| Compound | Space group | Case | Theory | Remark | Result | experiment |
|---|---|---|---|---|---|---|
| NbVMo4 | Cmmm | - | PBEsol | - | longitudinal acoustic velocity (polycrystalline average) 6.395 km/s; aggregate shear-wave velocity VS 3.333 km/s; ΘD (elastic) 447.8 K | - |
| SrPdAg4 | P-6m2 | -3% biaxial strain in the (10-10) plane, other dimensions held | PET-OMAD-S (machine-learned potential) | - | strain-induced change in total energy 25.43 meV per atom; average in-plane normal stress (+ tensile, − compressive) -7.356 GPa | - |
| 1T-platinum ditelluride | - | shear strain of +2.25% between the [1-100] and [11-20] directions | HSEsol | - | calculated electronic band gap 0.00 eV | PtTe2 (layered 1T, P-3m1): band gap = 0.5 eV (monolayer, scanning tunneling spectroscopy) |
| Al3NP2 | Imm2 | at a pressure of 10 GPa | WC | - | calculated electronic band gap 0.00 eV | - |
| Cd3ZnTe4 | Amm2 | +3% uniaxial deformation along [100] | r2SCAN+rVV10+SOC | - | atomic volume 33.2 A^3/atom | - |
| YLu3Zr2P6 | Amm2 | -0.75% biaxial strain in the (010) plane | PET-OMAD-S (machine-learned potential) | without LO-TO splitting | highest optical phonon frequency at Γ 353 1/cm | - |
| CaP4 | P21/c | - | r²SCAN | - | ρ_calc 2.349 g/cc; mean nearest-neighbor separation 2.308 Å; a-axis lattice constant 5.721 Å; b-axis length 5.239 Å; cell length c 7.815 Å; β (conventional cell) 98.23 ° | - |
| AuB | I4/mmm | - | TPSS | - | average DOS within approximately ±0.2 eV of the Fermi level 0.262 states/eV per atom; mean carrier speed at the Fermi energy 10.19 10⁵ m/s | - |
| RbAgAlF6 | C2 | - | PET-MAD-S 1.6 (machine-learned potential) | - | minimum optical phonon frequency ω_min at the Γ point (imaginary modes negative) 41.68 1/cm | - |
| MgCd2ZnTe4 | R3m | - | WC | - | ΔHf -0.42 eV atom⁻¹ | - |
| Ba8P4SO | C2/m | - | HSE06 | doubtful: the cell and its end members may not have kept one structure | mixing energy relative to Ba4P2O and Ba4P2S in the Cmce structure 7.385 meV per atom | - |
| LiZn2AlO4 | I-42m | - | r2SCAN+D3(BJ) | - | atomic volume 10.8 A^3/atom | - |